First-principles data

With r2SCAN+rVV10, we obtain for MgZn4Te5 in No. 156 a shear modulus of 21 GPa and a Young's modulus of 55 GPa. Calculations on CdGe2I6 in No. 148 with r2SCAN+rVV10 yield a shear modulus of 10 GPa and a Young's modulus of 24 GPa. Calculations on Pb3Bi2Te6 in No. 151 with r2SCAN+rVV10 yield a shear modulus of 22 GPa and a Young's modulus of 53 GPa. With r2SCAN, we obtain for NaY2RuIrH12 in No. 160 a shear modulus of 37 GPa and a Young's modulus of 95 GPa. Calculations on terbium orthoborate in No. 167 with r2SCAN yield a shear modulus of 58 GPa and a Young's modulus of 153 GPa. Calculations on TiNi8Ga3 in No. 6 with r2SCAN yield a shear modulus of 71 GPa and a Young's modulus of 189 GPa. With r2SCAN, we obtain for HfZr7O16 in No. 119 a shear modulus of 69 GPa and a Young's modulus of 186 GPa. With r2SCAN, we obtain for W2MoAl2Si4 in C222 a shear modulus of 150 GPa and a Young's modulus of 363 GPa. Calculations on SbNOF6 in P1 with r2SCAN+rVV10 yield a shear modulus of 10 GPa and a Young's modulus of 26 GPa. With r2SCAN+rVV10, we obtain for K2LiCoH6 in R-3m a shear modulus of 23 GPa and a Young's modulus of 54 GPa. Calculations on TaAlB4 in No. 191 with PBEsol yield a shear modulus of 182 GPa and a Young's modulus of 433 GPa. With r2SCAN, we obtain for NaLiZrWN4 in No. 7 a shear modulus of 33.5 GPa and a Young's modulus of 85.8 GPa. Calculations on Mg2BN2Br in P-6m2 with r2SCAN yield a shear modulus of 31 GPa and a Young's modulus of 83 GPa. Calculations on Ni4Ta2O9 in No. 165 with r2SCAN+U yield a shear modulus of 77 GPa and a Young's modulus of 204 GPa. With r2SCAN+U, we obtain for chromium phosphate in No. 65 a shear modulus of 165 GPa and a Young's modulus of 413 GPa. With r2SCAN+U, we obtain for MoO(PO4) in Cc a shear modulus of 45 GPa and a Young's modulus of 111 GPa. Calculations on CaCuZn4 in No. 187 with PBEsol yield a shear modulus of 38 GPa and a Young's modulus of 98 GPa. Calculations on Fe3Rh2Ir3 in No. 123 with r2SCAN yield a shear modulus of 136 GPa and a Young's modulus of 348 GPa. Calculations on BaBeSiSe4 in No. 40 with r2SCAN yield a shear modulus of 18 GPa and a Young's modulus of 47 GPa. Calculations on copper dialuminide in No. 64 with r2SCAN+rVV10 yield a shear modulus of 70 GPa and a Young's modulus of 172 GPa. In the lab, CuAl2 (I4/mcm) shows a shear modulus of 41.4 GPa (4.2 K, ultrasonic pulse-echo) and a Young's modulus of 103 GPa. With r2SCAN+rVV10, we obtain for Cs2Rb3SnP3 in No. 14 a shear modulus of 10 GPa and a Young's modulus of 26 GPa. With r2SCAN, we obtain for NbCuGaAl in No. 47 a shear modulus of 92 GPa and a Young's modulus of 229 GPa. With r2SCAN, we obtain for NdZn2Ge2 in No. 139 a shear modulus of 15 GPa and a Young's modulus of 43 GPa. Calculations on LiAuGa2Te4 in No. 121 with r2SCAN+rVV10 yield a shear modulus of 17 GPa and a Young's modulus of 45 GPa.